DFT results

| Crystal | Symmetry | Method | Remark | E_f [eV/atom] | experiment |
|---|---|---|---|---|---|
| Ge5C3 | Pmm2 | TPSS | doubtful: it includes the strain energy of another functional's geometry | 0.50 | - |
| C5HfNb2Ta2 | #160 | rVV10 | doubtful: it includes the strain energy of another functional's geometry | -0.65 | - |
| Nb2TiVSe8 | C2/m | GGA-PBEsol | - | -0.76 | - |
| NbNiSi | #62 | GGA-PBE | - | -0.72 | - |
| C4TaTi4W3 | #8 | GGA-PBEsol | - | -0.48 | - |
| PbAl2ZrO6 | P4/mmm | SCAN | doubtful: it includes the strain energy of another functional's geometry | -2.86 | - |
| scandium arsenate (ScAsO4) | #88 | MACE-MPA-0 (machine-learned potential) | - | -2.38 | - |
| indium antimonide-I | - | GGA-PBEsol | - | -0.07 | formation enthalpy = -0.158 eV/atom |
| ordered BTa0.5Nb0.5O4 | #119 | LAK | doubtful: it includes the strain energy of another functional's geometry | -2.90 | - |
| ordered GaP0.625As0.25Sb0.125 | #160 | PET-OMAD-S (machine-learned potential) | - | -0.32 | - |
| ordered ZnSe0.25Te0.75 | #160 | GGA-PBEsol | - | -0.45 | - |
| CeNi4Zr | #216 | GGA-PBEsol | - | -0.34 | - |